Computed values

formula & space group & case & functional & remark & result & measured \\
\hline
KYNb2O6 & I-42m & - & vdW-DF-C09 & - & near-Fermi-level density of states (DOS, window half-width ≈ 0.2 eV) 0.380 states/eV per atom & - \\
ScBN2 & C2/m & - & rev-vdW-DF2 & - & near-Fermi-level density of states (DOS, window half-width ≈ 0.2 eV) 0.115 states/eV per atom & - \\
Pd2CuGe & Pmmn & - & DFT-r2SCAN & - & near-Fermi-level density of states (DOS, window half-width ≈ 0.4 eV) 0.399 states/eV per atom & - \\
PbMg2O3 & Immm & - & MACE-MPA-0 (machine-learned potential) & without LO-TO splitting & highest-frequency Γ mode without LO–TO splitting 485 cm-1 & - \\
SrCaSnPbTe4 & P2/m & - & DFT-HSE06 & - & volume 34.5 Å3/atom & - \\
Co7Pt & Fm-3m & +1% biaxial strain in the (001) plane & DFT (LDA) & - & magnetic moment per atom 1.46 Bohr magnetons per atom & - \\
V5Ir4Pd & P4/mmm & - & PET-MAD-S 1.6 (machine-learned potential) & - & formation energy -0.48 eV per atom & - \\
Zr4MoIr3 & I4/mmm & - & DFT-PBEsol & - & near-Fermi-level density of states (DOS, window half-width ≈ 0.2 eV) 0.445 states/eV per atom; Hill shear modulus 76.97 GPa; modulus of elasticity (Hill average) 205.1 GPa; single-crystal elastic constant C11 312.2 GPa; single-crystal elastic constant C12 162.0 GPa; single-crystal elastic constant C13 138.3 GPa & - \\
Si3CSe8 & C2 & - & DFT-r2SCAN & - & ρ 3.416 g/cm^3; mean nearest-neighbour (NN) spacing 2.161 Å; lattice parameter a 8.534 Å; length of lattice vector b 15.08 Å; c-axis length 5.893 Å; β (conventional cell) 111.0 deg & - \\
Ni2AgSn6 & C2/m & - & DFT-r2SCAN & - & formation energy 0.05 eV per atom & - \\
In5As2Sb3 & Immm & - & SevenNet-0 (machine-learned potential) & - & bulk modulus B 53 GPa & - \\
Pt5FeZn4 & P4/mmm & - & PBEsol+DMFT & - & calculated band gap 0.00 eV & - \\
Sc2Y2GaN5 & R-3m & - & PBEsol0 & - & calculated minimum vertical band gap 2.734 eV; Hill shear modulus 109.3 GPa; modulus of elasticity (Hill average) 278.9 GPa; single-crystal elastic constant C11 371.5 GPa; single-crystal elastic constant C12 146.7 GPa; single-crystal elastic constant C13 102.2 GPa & - \\
IrGe & Pnma & - & PET-MAD-S 1.6 (machine-learned potential) & - & volume 15.7 Å3/atom & volume 15.37 Å³/atom (diffraction) \\
EuCa6 & R-3 & (0001)-plane biaxial strain: -1.2% & DFT-PBEsol & - & spin polarization near EF 8.39 %; maximum local spin moment 7.104 μ_B; strain-induced change in total energy 1.455 meV/atom; mean in-plane stress σ∥ (positive = tensile) -0.558 GPa & - \\
CeRuSbO & P4/nmm & - & MS1 & - & magnetic moment per atom 0.22 Bohr magnetons per atom & - \\
As2S2Se & R-3m & (0001)-plane biaxial strain: -0.75% & PET-MAD-S 1.6+D3(BJ) (machine-learned potential) & - & volume 21.0 Å3/atom & - \\
Li14Mn2O9 & P-3 & - & AM05 & - & calculated band gap 1.91 eV & - \\
Pd7Al & I4/mmm & (001) biaxial strain, ε∥ = +1.6%, ε⊥ = 0 & MEAM (force field) & - & strain-induced change in total energy 8.890 meV/atom; mean in-plane stress σ∥ (positive = tensile) 5.976 GPa & - \\
TiMoReSe6 & Cm & - & rev-vdW-DF2 & - & volume 20.6 Å3/atom & - \\
C14H14Cl2N2O4Pt & C2/c & pressurized to 6 GPa & DD-r2SCANH & - & calculated band gap 4.46 eV & - \\
HgGeZn2Te4 & C2/m & - & PET-OMAD-S (machine-learned potential) & - & bulk modulus B 56 GPa & - \\
LaSF & P4/nmm & (001)-plane biaxial strain: +1% & DFT-PBEsol & - & volume 18.6 Å3/atom & unstrained LaSF (P4/nmm): volume 19.09 Å³/atom (diffraction) \\
β-cristobalite-type GeO2 & I-42d & - & DFT-r2SCAN & - & calculated band gap 4.56 eV & GeO2 (rutile, P42/mnm): band gap 4.68 eV (10 K, optical absorption) \\